| compound | symmetry | case | functional | remark | volume [Å³/atom] | experiment |
|---|---|---|---|---|---|---|
| cubic gold (Au) | Fm-3m, cubic | - | DFT-LDA | - | 16.5 | volume 16.96 Å³/atom (diffraction) |
| cubic triiron tetrasulfide (Fe3S4) | Fd-3m, cubic | - | DFT (PBEsol) | - | 14.2 | Fe3S4 (R-3m): volume 17.13 Å³/atom (diffraction) |
| rhombohedral ordered In0.2Ga0.8P | R3m, rhombohedral | at 0.5 GPa | CHGNet 0.3.0 (machine-learned potential) | - | 21.6 | - |
| tetragonal ordered Cs0.25Rb0.75Au | P4/mmm, tetragonal | P4/mmm order with 33% unlike pairs | DFT-LDA | - | 30.7 | - |
| orthorhombic lead cadmium telluride Pb3CdTe4 | Imma, orthorhombic | - | DFT-LDA | - | 30.7 | - |
| tetragonal Ti-Ir-Cu compound Ti4IrCu3 | P4/mmm, tetragonal | - | revPBE | - | 15.0 | - |
| orthorhombic gadolinium europium rhenium carbide GdEuReC2 | Pnma, orthorhombic | - | PBE+U | - | 18.5 | - |
| monoclinic Pb3SeTe2 | C2/c, monoclinic | - | MACE-MPA-0 (machine-learned potential) | - | 33.7 | - |
| vacancy-ordered double perovskite cesium hexaiodotellurate(IV) | - | +1% uniaxial strain along [111] | DFT (PBEsol) | - | 43.7 | - |
| MnFePt | Fmm2 | - | DFT (PBE) | - | 13.0 | - |
| tetragonal cesium lanthanum molybdenum oxide CsLaMoO5 | P4/nmm, tetragonal | at 9 GPa | DFT (PBEsol) | - | 15.6 | - |
| ZnSnS2 | Imma | - | rev-vdW-DF2 | - | 24.2 | - |
| bcc elemental tantalum | - | - | r2SCAN meta-GGA | - | 18.2 | volume 18.06 Å³/atom (diffraction) |
| orthorhombic sodium copper hafnium selenide NaCuHfSe3 | Pnma, orthorhombic | +2.4% uniaxial strain along [001] | PET-OMat-S (machine-learned potential) | - | 22.9 | unstrained NaCuHfSe3 (Pnma): volume 22.00 Å³/atom (diffraction) |
| monoclinic Rh-Ni-Cu-Al compound Rh2NiCu2Al5 | C2/m, monoclinic | -0.8% uniaxial strain along [010] | SevenNet-0 (machine-learned potential) | - | 14.1 | - |
| rhombohedral Pr-Y compound PrY | R-3m, rhombohedral | - | DFT (PBE) | not the ground state | 32.7 | - |
| tetragonal magnesium cadmium zinc oxide Mg2CdZnO4 | P4mm, tetragonal | +0.8% uniaxial strain along [110] | MACE-MPA-0 (machine-learned potential) | - | 11.1 | - |
| monoclinic ordered AlP0.5As0.5 | Cm, monoclinic | +0.5% uniaxial strain along [100] | MACE-MPA-0+D3(BJ) (machine-learned potential) | - | 21.4 | - |
| orthorhombic indium gallium aluminum phosphide In2GaAlP4 | Pmm2, orthorhombic | - | MACE-MPA-0 (machine-learned potential) | - | 23.6 | - |
| cubic dipotassium sodium aluminum hexafluoride (K2NaAlF6) | Fm-3m, cubic | -0.75% biaxial strain in the (111) plane | DFT (PBE) | - | 13.9 | unstrained K2NaAlF6 (Fm-3m): volume 13.36 Å³/atom (diffraction) |
| orthorhombic Cd2AgCCl | Imma, orthorhombic | Ima2 order | r2SCAN meta-GGA | - | 18.5 | - |
| rhombohedral NiCuSeTe | R3m, rhombohedral | at 12 GPa | AM05 | - | 15.5 | - |
| orthorhombic ruthenium nickel silicide RuNi3Si8 | Cmmm, orthorhombic | - | DFT (PBEsol) | - | 13.5 | - |
| monoclinic InSbOF5 | C2/m, monoclinic | - | DFT (PBEsol) | - | 15.8 | - |
| tetragonal lanthanum nickel silicide LaNi2Si2 | I4/mmm, tetragonal | - | DFT (PBE) | - | 16.4 | - |
| rhombohedral Co17Th2 | - | -3% uniaxial strain along [11-20] | CHGNet 0.3.0 (machine-learned potential) | - | 12.7 | - |
| NbRuO4 | Cmmm | - | DFT (PBEsol) | - | 11.0 | - |
| MgZn2O3 | C2 | C2 order with 56% unlike pairs | DFT (PBE) | - | 12.3 | - |
| monoclinic hafnium vanadium boride Hf3VB4 | Pm, monoclinic | - | PET-OMat-S (machine-learned potential) | - | 12.0 | - |
| trigonal InB2N2P | P3m1, trigonal | - | DFT-LDA | - | 10.7 | - |
| Pb3MgSe4 | R-3m | - | PET-MAD-S 1.6 (machine-learned potential) | - | 27.2 | - |
| trigonal magnesium cadmium zinc sulfide MgCdZn2S4 | P3m1, trigonal | P3m1 order with 40% unlike pairs | r2SCAN meta-GGA | - | 21.7 | - |